- beta-TaNO (P2₁/c, monoclinic), (010) facet, 10.1 Å film: BLYP VBM depth below vacuum 2.82 eV
- ordered In₀.₅Ga₀.₅Te (P6₃mc, hexagonal), 2D sheet, 2 layers: HSE06@PBE (remark: doubtful) VBM depth below vacuum 5.22 eV
- ZnSnO3, (001) film, about 12 Å thick, with S for the outermost O: DFT (r2SCAN) VBM depth below vacuum 6.21 eV
- BaPI (Cc, monoclinic), (010) facet, 12.7 Å film: DFT (PBE) (remark: doubtful: the cells may differ in a second way, such as a distortion that only some of them made, so their differences needn't come from the stated change) VBM depth below vacuum 4.02 eV
- monoclinic NaNiO₂, (100) facet, 7.5 Å film: DFT (r2SCAN) VBM depth below vacuum 5.79 eV
- mohite (Cu₂SnS₃), (010) facet, 11.4 Å film: DFT (PBEsol) VBM depth below vacuum 4.95 eV; vs experimental value: Cu2SnS3 (Cc): ionisation energy 5.18 eV (powder, photoemission yield spectroscopy)
- SnGeSi (C2/m, monoclinic), (100) facet, 18.6 Å film, hydrogen-capped: DFT (PBEsol) VBM depth below vacuum 4.31 eV
- Ga₂NP (R3m, rhombohedral), (11-20) facet, 7.0 Å film: PBE+D4 VBM depth below vacuum 5.29 eV
- Li₂TaNbO₆ (R-3, rhombohedral), (11-20) facet, 5.2 Å film: revPBE (remark: doubtful: the cells may differ in a second way, such as a distortion that only some of them made, so their differences needn't come from the stated change) VBM depth below vacuum 6.36 eV
- 2H-SnS₂, 2D sheet, 1 layer: r2SCAN+D3(BJ) VBM depth below vacuum 7.06 eV; vs experimental value: SnS2 (P-3m1): ionisation energy 6.54 eV
- AgCl, (001) film, about 11 Å thick, with Li for the outermost Ag: DFT (LDA) VBM depth below vacuum 5.63 eV
- ordered Hf₀.₅Zr₀.₅S₃, 2D sheet: vdW-DF2 VBM depth below vacuum 6.23 eV
- ordered W₀.₅Mo₀.₅S₂, neutral sulfur vacancy defect (Vac_{S}) (next to 2 Mo and 1 W) in a sheet, 36-atom cell: DFT (PBE) VBM depth below vacuum 5.75 eV
- ordered MoS₁.₅Se₀.₅, 2D sheet: DFT (LDA) VBM depth below vacuum 6.02 eV
- ordered Sn₀.₂₅Ge₀.₇₅ (R3m, rhombohedral), (11-20) facet, 6.4 Å film, hydrogen-capped: DFT (r2SCAN) VBM depth below vacuum 4.81 eV
- GaAl₅N₆, (10-10) slab, about 9 Å thick ({11-20} on the underlying hexagonal axes), with Sc for the outermost Al: DFT (LDA) VBM depth below vacuum 4.14 eV
- trigonal SbI₃, 2D sheet, 1 layer: DFT (LDA) VBM depth below vacuum 6.10 eV
- antifluorite Li2Se (Fm-3m), (111) surface, 13.7 Å film: DFT (LDA) VBM depth below vacuum 4.70 eV
- ordered WS₁.₅Te₀.₅ (Pmn2₁, orthorhombic), 2D sheet, 2 layers: optB88-vdW (remark: doubtful) VBM depth below vacuum 5.99 eV
- ZrSe₂ (P6₃/mmc, hexagonal), 2D sheet, 1 layer: DFT (PBE) VBM depth below vacuum 6.24 eV; vs experimental value: ZrSe2 (P-3m1): ionisation energy 6.12 eV (single crystal, (001) face, photoemission)
- Ga2AlAs3 (P3m1), (11-20) surface, 10.2 Å film: hybrid DFT (HSE06) VBM depth below vacuum 5.51 eV
- ThCl₄ (I4₁/amd, tetragonal), (110) facet, 9.0 Å film: DFT (r2SCAN) VBM depth below vacuum 8.54 eV
- In₂GaAlP₄ (P3m1, trigonal), (11-20) facet, 4.0 Å film: DFT (PBE) VBM depth below vacuum 5.73 eV
- ordered W₀.₅Mo₀.₅Se₂ (Pm, monoclinic), 2D sheet, 4 layers: PBE+D3(BJ) (remark: doubtful) VBM depth below vacuum 4.94 eV